Calculated properties

At the DFT-PBEsol level, ordered PbCdSeTe0.5S0.5 [Pc] (superlattice with a 2 + 2 repeat) shows a formation energy of -0.5 eV per atom.
At the DFT-PBEsol level, ordered Zn0.5Cd0.5S0.5Te0.25Se0.25 [Fmm2] (superlattice with a 1 + 1 repeat) shows an average electron effective mass of 0.09 m₀.
At the HSE06@PBE level, WS2 [P6_3/mmc] shows a computed energy band gap of 1.3 eV. In experiments on it, the band gap is 1.35 eV (indirect, bulk).
At the DFT (LDA) level, a sheet of Bi2MnTe4 (bilayer, 0° twist, Te atop Bi) shows a conduction band minimum below the vacuum level of 4.5 eV.
According to optB86b-vdW, a sheet of HfSTe (two layers, turned 180°, Te over S) has an electronic DOS in a window of about ±0.2 eV centered on the Fermi energy of 0.218 states/eV per atom.
According to DFT (r2SCAN), CoNiSi4 [P4/nmm] (2 + 2 superlattice) has an electronic DOS in a window of about ±0.4 eV centered on the Fermi energy of 0.177 states/eV per atom.
At the DFT-PBE level, TiVGe2Si2 [P2] (2 + 2 superlattice) shows a formation energy of -0.4 eV per atom.
According to rev-vdW-DF2, a sheet of TaSSe (remark: doubtful) has a work function φ of 5.8 eV.
According to DFT-PBEsol, Pt3Sb [I4/mmm] has an electronic DOS in a window of about ±0.4 eV centered on the Fermi energy of 0.329 states/eV per atom.
According to TPSS, PbSiGe2 [R3m] has an electronic DOS in a window of about ±0.4 eV centered on the Fermi energy of 0.161 states/eV per atom.
At the DFT-PBEsol level, CaBrCl [P2/m] (superlattice with a 1 + 1 repeat) shows a hole eff. mass (directional harmonic avg.) of 2.037 m₀.
According to DFT-PBEsol, ordered In0.5Al0.25Ga0.25N [Pm] (superlattice with a 2 + 2 repeat) has a calculated density of 6.067 g/cm3, an average nearest-neighbor distance ⟨d_NN⟩ of 1.977 Å, a unit cell dimension a of 5.808 Å, a lattice parameter b of 3.328 Å, a cell length c of 10.83 Å and a β angle of the conventional unit cell of 90.56 °.
According to DFT-PBE, GeZrO4 [Pc] has a mean atomic volume of 11 Å³ per atom. In the lab, GeZrO4 (I41/a) shows a volume of 10.41 Å³/atom (diffraction).
At the DFT (LDA) level, SnRbCsCl6 [F-43m] (superlattice with a 1 + 1 repeat) shows an average electron effective mass of 0.48 m₀.
At the DFT-PBE level, Cd3Zn3S2Se2Te2 [Pm] (superlattice with a 1 + 1 repeat) shows a formation energy of -0.6 eV per atom.
At the PET-OMat-S (machine-learned potential) level, AgNiPdSn [P3m1] shows a bulk modulus B_0 of 74 GPa.